Computed values

When Fe2CoNi in I-4m2 is calculated with DFT (PBE), the calculated band gap is 0.00 eV.

When GaAlCu2O4 in No. 164 (under 3 GPa pressure) is calculated with HSEsol, the calculated band gap is 2.96 eV. When CuAl0.5Ga0.5O2 (alloy, R-3m) at ambient pressure is measured, the band gap is 2.84 eV (optical absorption).

We ran DFT (PBE) on Sn2Hf2S7Se in No. 8 and found that its calculated band gap is 0.28 eV.

When Ga2BeO4 in No. 11 (+2.4% isotropic strain within the (001) plane) is calculated with HSE06@PBE, the calculated band gap is 4.19 eV.

We ran HSE06@PBE on an atomically thin sheet of GaInSSe (under an in-plane biaxial strain of -1%) and found that its calculated band gap is 2.18 eV.

We ran HSE06@PBE on SnHfPb2O6 in No. 25 (+1% isotropic strain within the (010) plane) and found that its calculated band gap is 3.92 eV.

We ran rev-vdW-DF2 on WNbS2Se2 in No. 187 (+3% uniaxial deformation along [11-20]) and found that its calculated band gap is 0.00 eV.

We ran HSE06@PBE on Al3GaSe6 in No. 148 (remark: doubtful: the step to a band edge, which was taken from another method's bands, may not hold here) and found that its calculated band gap is 0.82 eV.

We ran HSE06@PBE on Hg2BaSi2Se7 in No. 7 (+1% isotropic strain within the (001) plane) and found that its calculated band gap is 1.88 eV.

We ran DFT-LDA on In2GaSb2Bi in No. 44 (-1.5% uniaxial deformation along [001]) and found that its calculated band gap is 0.00 eV.

When Al2PAs in No. 160 is calculated with PW91, the calculated band gap is 1.39 eV.

We ran DFT (PBE) on AuLiB2C2 in No. 164 and found that its calculated band gap is 0.00 eV.

We ran DFT (PBEsol) on Al2Ag3Ni3 in No. 25 (+2% isotropic strain within the (001) plane) and found that its calculated band gap is 0.00 eV.

We ran HSE06@PBE on Pb3HfZr2O9 in Cmmm and found that its calculated band gap is 3.51 eV.

We ran rev-vdW-DF2 on TiSiC2 in Pmm2 (on the lattice of PbSiC2) and found that its calculated band gap is 0.00 eV.

When GeSi5N8 in No. 82 (-1.5% uniaxial deformation along [110]) is calculated with HSE06@PBE, the calculated band gap is 5.25 eV.

We ran DFT-LDA on Mg3ZnO4 in P-6m2 and found that its calculated band gap is 2.52 eV.

When SnGeSi6 in P-42m is calculated with DFT (PBE) (remark: doubtful: the gap is so narrow that the bands may be crossed or inverted), the calculated band gap is 0.14 eV.

When HfZrPb2O6 in No. 225 is calculated with GW (G0W0@PBE), the calculated band gap is 2.50 eV.

When AlGaIn2O6 in No. 8 is calculated with HSE06+D4, the calculated band gap is 3.02 eV.

When t-ZrO2 (+3.6% isotropic strain within the (001) plane) is calculated with DFT (PBEsol), the calculated band gap is 3.29 eV. As measured, unstrained ZrO2 (tetragonal, P42/nmc) has a band gap of 5.8 eV.

We ran DFT (PBEsol) on In5Te3S2 in No. 139 (-3% uniaxial deformation along [100]) and found that its calculated band gap is 0.00 eV.

When Mo2InAgO8 in No. 82 (under 10 GPa pressure) is calculated with HSE06@PBE, the calculated band gap is 2.39 eV. In experiments on Mo2InAgO8 (phase not stated), the optical gap is 2.25 eV (powder, nanostructure, hydrothermal nanosheets, from absorption edge, UV-vis diffuse reflectance).

We ran HSE06@PBE on SnAg3P7 in No. 11 (under biaxial strain of +3% in the (001) plane, other dimensions fixed) (remark: doubtful: the k-points may have missed a band edge, or a crossing of bands) and found that its calculated band gap is 1.29 eV.

When CrGe2Se3 in No. 71 is calculated with HSE06 hybrid DFT, the calculated band gap is 0.00 eV.

When rhombohedral CrBr3 is calculated with rev-vdW-DF2, the calculated band gap is 1.32 eV. As measured, it has an optical gap of 1.48 eV (1.6 K, photoluminescence).

We ran PBE+D3(BJ) on PtIrO4 in No. 164 (+1.6% isotropic strain within the (0001) plane) and found that its calculated band gap is 0.00 eV.

We ran DFT (PBE) on HfO2 in Pca21 and found that its calculated band gap is 4.47 eV. Experimentally, HfO2 (phase not stated) has a band gap of 5.8 eV.

We ran WC on Ni3In2PBr in R3m (+2% biaxial strain in the (0001) plane) and found that its calculated band gap is 0.00 eV.

We ran PBE0@PBE on alpha-cristobalite SiO2 in P43212 and found that its calculated band gap is 8.17 eV. Experiment gives SiO2 (amorphous, fused silica) a band gap of 9.0 eV (298 K).

When GeSi5 in No. 156 is calculated with PBEsol0, the calculated band gap is 1.76 eV.

When MgNa2Si2O6 in No. 148 is calculated with PBE+D4, the calculated band gap is 3.15 eV.